Al3SbP2 in Cc
functional: MACE-MPA-0+D3(BJ) (machine-learned potential)
E_f: -0.38 eV atom⁻¹

Pb2TiSnO6 in Pmm2, +1.5% (001) biaxial strain, out-of-plane dimension fixed
functional: LDA
hole eff. mass (directional harmonic avg.): 0.581 m0
strain-induced change in total energy: 6.260 meV/atom
mean in-plane stress σ∥ (positive = tensile): 5.008 GPa

dititanium trioxide in R-3m
functional: PBE
remark: doubtful
static dielectric constant ε0: 7.8
measured: Ti2O3 (corundum, R-3c): static permittivity = 45 (approximate)

AuInSn3 in Cc, -1.5% [001] uniaxial strain
functional: PET-OMat-S (machine-learned potential)
volume per atom: 26.1 A^3/atom

ZnCuSi in P-62m
functional: SevenNet-0 (machine-learned potential)
E_f: 0.05 eV atom⁻¹

ditantalum pentoxide in C2/m
functional: PBEsol
calculated minimum direct energy gap: 2.759 eV
measured: Ta2O5 (Amm2): band gap = 4.0 eV (powder, diffuse reflectance)

CaZn3O4 in R3m
functional: PBEsol
cell length a: 3.318 angstrom
c lattice constant: 32.66 angstrom
ρ: 4.804 g/cm3
mean distance to the closest neighbouring atom: 1.985 angstrom
d_min(Ca–first shell): 2.123 angstrom
maximum first-shell bond length around calcium: 2.263 angstrom

VTa3P4 in Pmm2
functional: PET-OMat-S (machine-learned potential)
G_Hill: 119.8 GPa
Hill-averaged Young's modulus: 297.0 GPa
Poisson's ratio νH in the Hill approximation: 0.239
longitudinal acoustic velocity (polycrystalline average): 5.999 km s⁻¹
vt (polycrystal): 3.513 km s⁻¹
ΘD (elastic): 466.7 K

Ti5NbC3N3 in Cm, -1.6% [100] uniaxial strain
functional: GFN1-xTB (tight binding)
strain-induced change in total energy: 2.365 meV/atom
σ_uniaxial (tensile > 0): -5.358 GPa

ScBPAs in R3m
functional: BLYP
hole eff. mass (directional harmonic avg.): 0.565 m0

wurtzite aluminium arsenide, constrained to the GaAs lattice
functional: PBE+D3(BJ)
lowest q = 0 optical phonon frequency ν_opt (minus sign if imaginary): 68.82 cm^-1

germanium monohydride in P-3m1
functional: rev-vdW-DF2
bulk modulus B0: 21 GPa

KBiRu2O6 in P4/mmm
functional: MACE-MPA-0 (machine-learned potential)
remark: without LO-TO splitting
highest-frequency Γ mode without LO–TO splitting: 676 cm^-1

K2Li8TaNbO10 in P1, under biaxial strain of +1.6% in the (010) plane
functional: optB88-vdW
hole eff. mass (directional harmonic avg.): 2.391 m0

SnSSe in Cm
functional: r2SCAN+D3(BJ)
volume per atom: 24.7 A^3/atom

Sn2SSeTe2 in P3m1
functional: rev-vdW-DF2
electronic density of states near the Fermi level (within about 0.2 eV): 0.471 states/eV per atom

simple cubic elemental antimony, P = 6 GPa
functional: PBE+D3(BJ)
remark: doubtful
electronic density of states near the Fermi level (within about 0.2 eV): 0.434 states/eV per atom

In2AlAs3 in I-4m2
functional: GLLB-SC
calculated minimum direct energy gap: 0.655 eV

layered hexagonal aluminium nitride in P6_3/mmc
functional: B3LYP
calculated bandgap: 5.20 eV
measured: AlN (wurtzite, P63mc): band gap = 6.28 eV (300 K)

Li2TaNbO6 in P4/m
functional: PBE
cell length a: 5.419 angstrom
c lattice constant: 3.940 angstrom
ρ: 5.506 g/cm3
mean distance to the closest neighbouring atom: 2.064 angstrom

Sc5AlN6 in P31m
functional: PBE
ρ: 3.565 g/cm3
mean distance to the closest neighbouring atom: 2.061 angstrom
cell length a: 6.326 angstrom
c lattice constant: 4.512 angstrom
average distance from the Sc site to its 4 nearest neighbors: 2.159 angstrom

Bi2InGaO6 in P-6m2, P = 1.5 GPa
functional: PBEsol
volumetric change: -0.986 %

AuSbS2 in R-3m
functional: PBE
electronic density of states near the Fermi level (within about 0.2 eV): 0.285 states/eV per atom
⟨vF⟩: 6.414 10⁵ m/s

W3MoO12 in Pmm2
functional: PBEsol
volume per atom: 13.9 A^3/atom

ScPbAsBr2 in P-6m2, constrained to the ScPbPBr2 lattice
functional: HSE06
calculated bandgap: 1.57 eV

rhombohedral double perovskite Ba2BiTaO6, under biaxial strain of -1% in the (0001) plane
functional: PBEsol
average electron effective mass: 0.49 m0

AsSbSeTe2, free-standing 2D crystal
functional: PBE
remark: doubtful: the gap is so narrow that the bands may be crossed or inverted
calculated bandgap: 0.09 eV

Ge3S2Te3Se, free-standing 2D crystal, constrained to the Sn3S2Te3Se lattice
functional: PBEsol
remark: doubtful
workfunction: 5.60 eV

In4TeSeS2 in P3m1
functional: HSE06@PBE
calculated minimum direct energy gap: 0.832 eV

willemite-II trisilicon tetranitride
functional: HSE06@PBE
calculated bandgap: 5.54 eV
measured: Si3N4 (amorphous): band gap = 5.0 eV (approximate value)

Nb2MoSi6 in C222
functional: MACE-MPA-0 (machine-learned potential)
volume per atom: 14.3 A^3/atom

CrAs in Pnma
functional: PBE
volume per atom: 16.1 A^3/atom
measured: volume = 15.57 Å³/atom (diffraction)